Calculated properties

With PET-OMat-S+D3(BJ) (machine-learned potential), we obtain for trigonal Te (P3121) (under 4.5 GPa pressure) (remark: without LO-TO splitting) a maximum zone-center phonon frequency (no LO-TO splitting) of 147 1/cm. In the lab, Te (P3221) at ambient pressure shows a highest zone-centre phonon of 142 cm⁻¹ (Raman).

With PET-OMAD-S (machine-learned potential), we obtain for Hf3Ti2Si3 (P63/mcm) (remark: without LO-TO splitting) a maximum zone-center phonon frequency (no LO-TO splitting) of 360 1/cm.